Computed values

AlB₅As₆ (No. 38)
functional: LDA
calculated minimum direct band gap: 0.662 eV

gallium aluminum phosphide (Ga₂AlP₃) (No. 8)
functional: LDA
calculated minimum direct band gap: 1.442 eV

Pb2SSe (P4/nmm)
functional: HSE
calculated minimum direct band gap: 0.841 eV
experiment: PbS0.5Se0.5 (alloy, Fm-3m): band gap 0.33 eV (300 K)

Cd4SSeTe2 (P3m1)
functional: HSE
calculated minimum direct band gap: 0.731 eV

ScZnInO4 (R3m), +1.5% biaxial strain in the (0001) plane, other dimensions held
functional: rev-vdW-DF2
calculated minimum direct band gap: 1.573 eV

In₄SeS₃ (No. 1), (001) biaxial strain, ε = -0.75%
functional: HSE06@PBE
calculated minimum direct band gap: 2.236 eV

sodium lithium tantalum oxide (NaLiTa₂O₆) (No. 146)
functional: WC
calculated minimum direct band gap: 4.566 eV

MgAl₂S₂Se₂ (No. 5), fixed MgGa₂S₂Se₂ cell
functional: PBE0@PBE
calculated minimum direct band gap: 4.626 eV

Al₂AsSb (No. 160), -1.5% [0001] uniaxial strain
functional: HSE06@PBE
calculated minimum direct band gap: 1.092 eV

InAlAsP (No. 25), (001) biaxial strain, ε = -1%
functional: GGA-PBEsol
calculated minimum direct band gap: 1.060 eV

Cs₂Sn₂Cl₃Br₃ (No. 115)
functional: HSE
calculated minimum direct band gap: 1.490 eV
experiment: CsSnCl1.5Br1.5 (alloy, Pm-3m): band gap 2.26 eV (diffuse reflectance)

h-BN, (0001) biaxial strain, ε = +3%
functional: HSE06@PBE
calculated minimum direct band gap: 4.596 eV
experiment: BN (hexagonal (layered), P63/mmc): smallest direct gap 6.42 eV (film, 300 K, photocurrent excitation spectroscopy)